HSE06 hybrid DFT predicts that Ru2AgCu3 (space group Amm2) (+3% uniaxial strain along [001], other dimensions held) has a computed bandgap energy of 0.00 eV. DFT (PBEsol) gives Cs5CoSeO2 (space group P4/mmm) an atomic volume of 35.0 Å³/atom. r²SCAN+D3(BJ) gives Sc3SnC2 (space group P63/mmc) a formation enthalpy of -0.73 eV atom⁻¹. PET-OMat-S (machine-learned potential) gives Ti4Co3IrBi4 (space group P-43m) a formation enthalpy of -0.32 eV atom⁻¹. PET-MAD-S 1.6 (machine-learned potential) predicts that LiCdAlTe3 (space group Cm) has a lowest optical-branch frequency at the BZ center (negative for an imaginary mode) of 43.21 cm-1. B3LYP gives Rb2NaBi (space group P63/mmc) a computed bandgap energy of 0.78 eV. HSE06 hybrid DFT predicts that SrRh2Se6 (space group P-31m) has a computed bandgap energy of 0.00 eV. Experiment gives unstrained SnSe (orthorhombic layered Pmcn, Pnma) a smallest direct gap of 1.05 eV (300 K, polarised white-light reflection/transmission). Experiment gives unstrained SnSe (orthorhombic, distorted NaCl, Pnma) a hole mass of 0.15 m_e. HISS+SOC gives SnSe (space group P21/m) (-3% uniaxial strain parallel to [100]) a computed minimum direct band gap of 0.910 eV and a directionally averaged hole effective mass (harmonic mean) of 0.120 mₑ. DFT (PBEsol) gives MgBe3Ge4P8 (space group C2) (-2.25% biaxial strain parallel to (001), zero out-of-plane strain) a computed minimum direct band gap of 0.715 eV. PET-OMat-S (machine-learned potential) gives ZrMoSi (space group P-62m) an atomic volume of 16.9 Å³/atom. AM05 predicts that IrNi3Cu6Al2 (space group P3m1) (remark: doubtful: it includes the strain energy of another functional's geometry) has a formation enthalpy of -0.13 eV atom⁻¹. Experiment gives SnS (orthorhombic, Pnma) a hole mass of 0.95 m_e (density-of-states). r2SCAN meta-GGA gives TlI-type SnS a directionally averaged hole effective mass (harmonic mean) of 0.132 mₑ.